Simulation summary

HSE03 run on AgBiTa4O12 in P-1, No. 2 finished: calculated smallest valence-to-conduction band gap at the same k-point = 3.714 eV
PBE run on MgAl2O4 in R3m, -0.5% biaxial strain in the (0001) plane finished: calculated smallest valence-to-conduction band gap at the same k-point = 4.432 eV
HSE06 run on YSc2N3 in P4/mmm, +1.5% biaxial strain in the (100) plane, other dimensions held finished: calculated smallest valence-to-conduction band gap at the same k-point = 0.910 eV
PBEsol run on MgZnO2 in R3m, No. 160, +2.4% biaxial strain in the (0001) plane finished: calculated smallest valence-to-conduction band gap at the same k-point = 1.541 eV [experimental value: MgZnO2 (alloy, P63mc): band gap = 4.5 eV (film)]
PBEsol run on CuAu-type InGaP2 finished: calculated smallest valence-to-conduction band gap at the same k-point = 0.905 eV [experimental value: Ga0.5In0.5P (alloy, F-43m): band gap = 1.9 eV (298 K, direct, random alloy (disordered Ga/In))]
HSE06@PBE run on zincblende AgBr, +1% biaxial strain in the (001) plane finished: calculated smallest valence-to-conduction band gap at the same k-point = 2.393 eV [experimental value: unstrained AgBr (phase not stated): smallest direct gap = 4.44 eV (4.2 K, exciton peak plus binding energy, optical absorption)]
HSE06@PBE run on ZrSiO4 in I41/amd, +3% biaxial strain in the (100) plane finished: calculated smallest valence-to-conduction band gap at the same k-point = 6.792 eV
GW (G₀W₀@PBE) run on In3AlN4 in Pm finished: calculated smallest valence-to-conduction band gap at the same k-point = 0.924 eV
PBEsol run on PbCdSSe in P3m1, No. 156, +0.5% uniaxial strain along [11-20] finished: calculated smallest valence-to-conduction band gap at the same k-point = 0.756 eV
HSE06@PBE run on Al4Se3S, sheet finished: calculated smallest valence-to-conduction band gap at the same k-point = 2.895 eV
PBE0@PBE run on ZrSi3O8 in P-4m2, No. 115 finished: calculated smallest valence-to-conduction band gap at the same k-point = 7.177 eV
GW (G₀W₀@PBE) run on InF3 in Pm-3m, No. 221, -3% biaxial strain in the (110) plane, other dimensions held finished: calculated smallest valence-to-conduction band gap at the same k-point = 8.318 eV [experimental value: unstrained InF3 (R-3c): band gap = 8.2 eV]
LDA run on ScAl5N6 in R3, +2% biaxial strain in the (11-20) plane finished: calculated smallest valence-to-conduction band gap at the same k-point = 4.049 eV
PBE0@PBE run on NaInO2 in R-3m, No. 166 finished: calculated smallest valence-to-conduction band gap at the same k-point = 2.960 eV [experimental value: NaInO2 (rhombohedral delafossite, R-3m): band gap = 3.9 eV (powder, diffuse reflectance spectroscopy)]
PBEsol+D3(BJ) run on hexagonal CsMgCl3 in P6_3/mmc, No. 194 finished: calculated smallest valence-to-conduction band gap at the same k-point = 5.439 eV [experimental value: band gap = 8.5 eV]
r2SCAN run on MgCd2BeS4 in P3m1, No. 156 finished: calculated smallest valence-to-conduction band gap at the same k-point = 2.243 eV
LDA run on Y2InGaO6 in P-6m2, No. 187, at 4 GPa finished: calculated smallest valence-to-conduction band gap at the same k-point = 2.740 eV
HSE06 run on rutile MgF2 in P4_2/mnm, No. 136, -3.6% biaxial strain in the (001) plane finished: calculated smallest valence-to-conduction band gap at the same k-point = 9.594 eV [experimental value: unstrained MgF2 (P42/mnm): band gap = 12.0 eV]
HSE06@PBE run on alpha-MgCl2, at 2 GPa finished: calculated smallest valence-to-conduction band gap at the same k-point = 7.027 eV [experimental value: MgCl2 (R-3m) at ambient pressure: band gap = 9.2 eV]
PBEsol run on Cs4Au6S5 in P31m finished: calculated smallest valence-to-conduction band gap at the same k-point = 2.259 eV
GW (G₀W₀@PBE) run on ZrTiO4 in I-4m2, +2% biaxial strain in the (001) plane, other dimensions held finished: calculated smallest valence-to-conduction band gap at the same k-point = 3.835 eV [experimental value: unstrained ZrTiO4 (alloy, Pbcn): band gap = 3.65 eV (diffuse reflectance at room temperature)]
r2SCAN run on MgGaAlSe4 in I-4, No. 82 finished: calculated smallest valence-to-conduction band gap at the same k-point = 2.933 eV
HSE06 run on Ba2LiScO4 in P4/mmm, No. 123, -0.5% biaxial strain in the (001) plane finished: calculated smallest valence-to-conduction band gap at the same k-point = 3.204 eV
PBE+D3(BJ) run on Hf2ZrSSe5 in P3m1, No. 156 finished: calculated smallest valence-to-conduction band gap at the same k-point = 0.892 eV